Calculated properties

- lithium metaborate (Cmc2_1): HSE06 calculated energy gap 9.02 eV [lab value: LiBO2 (P21/c): optical gap 7.56 eV (vacuum-UV transmission cutoff)]
- ordered Ac2Te2.5S0.5 (P2_1/m): r2SCAN+rVV10 energy relative to the most stable decomposition products 35 meV per atom
- calcite-type gallium borate (R-3c): PBE calculated smallest direct gap 3.81 eV
- BaZn2Al2 (I4/mmm): r2SCAN+rVV10 magnetization M 0.00 μB/atom